PBEsol run on polar orthorhombic (Pca21) HfO2, (011) film at +3% biaxial strain (remark: not checked against measurements) finished: lattice parameter a = 5.385 Å, cell length b = 5.030 Å, lattice parameter c = 5.073 Å
PBEsol run on TiO2 in the rutile structure with Ti partially replaced by Y and Mo (2 and 1, respectively, in 8 formula units), energetically preferred among the configurations studied, free of stress, space group No. 44 (Imm2), a ≤ b (ideal rutile host axes) (remark: not checked against measurements) finished: lattice parameter a = 4.756 Å, unit-cell dimension b = 4.756 Å, c = 3.163 Å, volume per f.u. = 35.65 Å³, maximum absolute deviation of the lattice angles α, β, γ from 90° = 4.9 degrees
RPBE run on L12 ZrRh3 finished: lattice parameter a = 3.981 Å [observed: a = 3.927 Å (Cu3Au type)]
RPBE run on cubic LiIrIn2 (Fm-3m, no. 225) finished: lattice parameter a = 6.594 Å [observed: a = 6.464 Å (diffraction)]
PBEsol run on TiO2:Al (rutile, 2 Al_Ti + 1 V_O in 16 f.u.), lowest-energy ordering sampled, (101) thin film, 50% of the misfit with RuO2 accommodated elastically, P1 structure, undistorted rutile axes (remark: not checked against measurements; the rutile cell can't hold a distortion that may lower it; for one orientation of the dopants) finished: lattice parameter a = 4.591 Å, unit-cell dimension b = 4.523 Å, c = 2.939 Å, volume per f.u. = 30.51 Å³, maximum absolute deviation of the lattice angles α, β, γ from 90° = 1.1 degrees
r2SCAN run on Ca-doped polar orthorhombic Hf0.5Zr0.5O2 (Pca2₁) with Ca on 6.25% of cation sites and charge-compensating vacancies on 3.12% of O sites, (111) film, in-plane biaxial strain -2%, a single quasi-random Hf15Zr15Ca2O62 configuration (remark: not checked against measurements) finished: lattice parameter a = 5.226 Å, cell length b = 5.025 Å, lattice parameter c = 5.094 Å
r2SCAN run on tetragonal Pd5AgP (P4/mmm, no. 123) finished: lattice parameter a = 3.930 Å, c = 6.925 Å
r2SCAN run on fcc Au finished: lattice parameter a = 4.125 Å [observed: a = 4.07 Å (fcc, 298 K)]